Computed values

Sb8Se9S3 (space group P-1), (01-2) surface
functional: r2SCAN+rVV10
surface energy γ: 0.28 J/m²

(0001)-oriented CdC<sub>2</sub>Se<sub>2</sub>O<sub>6</sub>F<sub>6</sub> surface (space group R-3)
functional: r2SCAN+rVV10
EA (semi-local DFT): 3.03 eV
ionisation energy I at the semilocal level: 7.25 eV

Ca3PtN (space group Pnma)
functional: DFT-r2SCAN
theoretical density: 5.15 g/cm3
signed distance to the hull of all other phases (positive above): 37 meV atom⁻¹
E<sub>coh</sub>: 4.24 eV atom⁻¹
total DOS at the Fermi energy: 0.52 per eV per atom

BaYCuS<sub>3</sub> (space group Cmcm)
functional: DFT-HSE06
calculated E<sub>gap</sub>: 2.15 eV

Pb7ZnTi12O32 (space group Cm), (11-2) surface
functional: r2SCAN+rVV10
surface energy γ: 0.69 J/m²

CuCd<sub>2</sub>GaTe<sub>4</sub> (space group Pmn2<sub>1</sub>)
functional: r2SCAN+rVV10
ΔH<sub>f</sub>: -0.40 eV atom⁻¹

BaCuSeF (space group P4/nmm), gap: HSE06, wavelength: 589, thickness: 500
functional: r2SCAN with independent particles and HSE06's gap, at 589 nm
index of refraction at λ = 589 nm (if hν is below the direct bandgap): 2.45
optical birefringence at λ = 589 nm (provided ħω is below the direct bandgap): 0.214

Ta24W7Ga (space group Fm-3m)
functional: DFT-r2SCAN
magnetization M: 0.00 μB per atom

Lu<sub>16</sub>V<sub>15</sub>O<sub>60</sub>(AsO<sub>4</sub>) (space group I-4m2)
functional: DFT-HSE06
calculated band gap including spin-orbit coupling: 4.54 eV

(110)-oriented ζ-Fe2N-type divanadium carbide surface
functional: DFT (LDA)
vacuum work function: 3.45 eV

MgBe<sub>4</sub>Te<sub>5</sub> (space group I-4m2)
functional: the study of doping limits (r2SCAN+rVV10, against HSE06's band edges)
E<sub>F</sub> − E<sub>V</sub> at the p-type doping limit: -0.60 eV
n-type dopability limit below the conduction-band minimum (CBM): 0.878 eV

(001)-oriented stannite Ag<sub>2</sub>CdSnS<sub>4</sub> surface
functional: DFT-r2SCAN
remark: may be polar
surface energy γ: 1.04 J/m²

CdInPSe (space group R3m)
functional: the study of doping limits (r2SCAN, against HSE06's band edges)
E<sub>F</sub> − E<sub>V</sub> at the p-type doping limit: 0.53 eV
n-type dopability limit below the conduction-band minimum (CBM): -0.56 eV

Pb2Sn2SbP2 (space group R-3m)
functional: r2SCAN+rVV10
ΔH<sub>f</sub>: 0.02 eV atom⁻¹

(001)-oriented ordered In<sub>0.5</sub>Al<sub>0.5</sub>Sb surface (space group P-4m2)
functional: r2SCAN+rVV10
surface energy γ: 0.78 J/m²

Co<sub>4</sub>OsAl (space group C2/m)
functional: DFT-r2SCAN
largest atom-resolved magnetic moment: 1.82 μB
μ_0M_s: 1.26 T
unsigned degree of spin polarisation at E<sub>F</sub>: 39 %
energy by which FM order is favored over the best competing order: 68 meV per magnetic atom

scandium disilicide (ScSi<sub>2</sub>) (space group I4<sub>1</sub>/amd)
functional: DFT-r2SCAN
mean atomic volume: 17.2 Å3/atom
measured: ScSi2 (P6/mmm): volume 14.97 Å³/atom (diffraction)

CaNi<sub>4</sub>Zn (space group Cmmm)
functional: r2SCAN+rVV10
theoretical density: 6.88 g/cm3
signed distance to the hull of all other phases (positive above): 0 meV atom⁻¹
E<sub>coh</sub>: 4.08 eV atom⁻¹
total DOS at the Fermi energy: 0.72 per eV per atom

silver gallium oxide (AgGaO<sub>2</sub>) (space group Pna2<sub>1</sub>)
functional: DFT-HSE06
first-stage gravimetric O<sub>2</sub> release capacity: 3.8 %

CaPtGa3 (space group I4mm)
functional: r2SCAN+rVV10
elongation of the equilibrium crystal shape: 1.11
flatness of the equilibrium crystal shape: 1
dominant facet family's share of the equilibrium crystal shape (ECS) area: 42 %
average surface energy γ<sub>avg</sub> of the Wulff particle: 1.18 J/m²
energy of formation for a particle 5 nanometres in size: -0.538 eV atom⁻¹
degree of sphericity of the equilibrium crystal habit: 0.96

V<sub>5</sub>Ge<sub>3</sub>B (space group P6<sub>3</sub>/mcm)
functional: DFT-r2SCAN
ΔH<sub>f</sub>: -0.50 eV atom⁻¹

Li2CuCo2O6 (space group C2/m)
functional: r2SCAN+U
largest atom-resolved magnetic moment: 1.09 μB
μ_0M_s: 0.00 T
energy by which FM order is favored over the best competing order: -8 meV per magnetic atom

Mn<sub>2</sub>Pd<sub>4</sub>AlSn (space group P4/mmm)
functional: DFT-r2SCAN
rigidity modulus: 41 GPa
Young's modulus (Y): 112 GPa

(010)-oriented Hf<sub>6</sub>Zr<sub>3</sub>N surface (space group Cmc2<sub>1</sub>)
functional: DFT-r2SCAN
vacuum work function: 3.70 eV